We ran DFT (LDA) on SnSi2 (space group No. 139) (remark: doubtful: it includes the strain energy of another functional's geometry) and found that its relative energy vs. the Pm polymorph is 206.3 meV per atom.
We ran SevenNet-l3i5 (machine-learned potential) on Ca5Pt2Sn (space group No. 140) and found that its compression modulus is 40 GPa.
We ran DFT (PBEsol) on Ga2AlAs3 (space group No. 36) and found that its mean atomic volume is 22.8 Å³/atom.
We ran MS-B86bl on Mo3Mg (space group No. 223) and found that its mean atomic volume is 15.8 Å³/atom.
As measured, AgSbTe2 (P4/mmm) has a volume of 27.91 Å³/atom (293 K, diffraction). When L11 silver antimony telluride is calculated with hybrid DFT (HSE06), the mean atomic volume is 28.2 Å³/atom.
We ran r2SCAN+rVV10 on C10H10I2N2Pd (space group No. 12) (remark: doubtful) and found that its directionally averaged hole effective mass (harmonic mean) is 2.462 m₀.
When SnGe (space group No. 12) (biaxial ε_∥ = +1.6%, (001) plane) is calculated with EV93, the DOS near E_F (about ±0.2 eV) is 0.014 states/eV per atom.
We ran HSE12s on PtAgCu2 (space group No. 10) and found that its DOS near E_F (about ±0.2 eV) is 0.226 states/eV per atom and its Fermi-surface average of v_F is 10.88 10⁵ m/s.
We ran optB88-vdW on Ti2TaNbCo4Al4 (space group No. 8) (biaxial ε_∥ = -1.5%, (001) plane) and found that its theoretical E_g is 0.00 eV.
We ran DFT (PBEsol) on Mn5In (space group Cmmm) (+1% uniaxial strain along [010]) and found that its maximum distance from Mn to its first-shell neighbors is 2.709 Å and its avg. transverse strain ε_T is -0.344 %.
We ran DFT (PBEsol) on LuIrAl (space group No. 189) and found that its mean atomic volume is 18.0 Å³/atom.
When RbNdS2 (space group No. 166) is calculated with TASK, the largest atomic spin magnetic moment is 2.990 Bohr magnetons.
When GaBiO (space group No. 166) is calculated with r2SCAN+rVV10, the formation energy per atom is -0.85 eV/atom.
When silicon ditelluride (SiTe2) (space group No. 205) is calculated with HISS, the DOS near E_F (about ±0.4 eV) is 0.462 states/eV per atom.
When V2InN (space group No. 160) is calculated with DFT (r2SCAN), the DOS near E_F (about ±0.2 eV) is 0.728 states/eV per atom and the Fermi-surface average of v_F is 3.010 10⁵ m/s.
When Cu6Hf2TiAs6 (space group No. 162) is calculated with DFT (r2SCAN), the mean atomic volume is 16.6 Å³/atom.